According to r²SCAN, Ag$_{2}$Co$_{2}$F$_{7}$ (I4$_{1}$/amd) has a Neel temperature of 21 K, a mean field temperature of 39 K, a Curie Weiss temperature of -36 K, a magnon bandwidth of 10 meV, a fastest magnon speed of 3.2 km/s and a slowest magnon speed of 2.0 km/s.
According to r²SCAN, MnCrO$_{3}$ (P-1) has a Neel temperature of 136 K, a mean field temperature of 233 K, a Curie Weiss temperature of -207 K, a magnon bandwidth of 50 meV and a fastest magnon speed of 12 km/s. Experimentally, MnCrO3 (triclinically distorted ilmenite type) has a Curie-Weiss temperature of -380 K (magnetic susceptibility).
According to r²SCAN, Hf$_{2}$Mn (P-3m1) has a Neel temperature of 638 K, a mean field temperature of 726 K, a Curie Weiss temperature of 111 K, a magnon bandwidth of 229 meV and a fastest magnon speed of 63 km/s.
At the r2SCAN+U level, Na$_{3}$BaEu$_{2}$BiSb$_{2}$ (Amm2) shows a Neel temperature of 19 K, a mean field temperature of 26 K, a Curie Weiss temperature of -21 K and a magnon bandwidth of 2.2 meV.
At the r2SCAN+U level, antiferrodistortive EuTiO$_{3}$ shows a Neel temperature of 7.3 K, a mean field temperature of 9.7 K, a Curie Weiss temperature of 9.5 K, a magnon bandwidth of 0.94 meV and a fastest magnon speed of 0.038 km/s. Experimentally, it has a Néel temperature of 5.5 K (for Eu, of the Eu moments, from the specific heat, on a single crystal) and a Curie-Weiss temperature of 3.4 K (for Eu, from the inverse magnetic susceptibility, on a powder).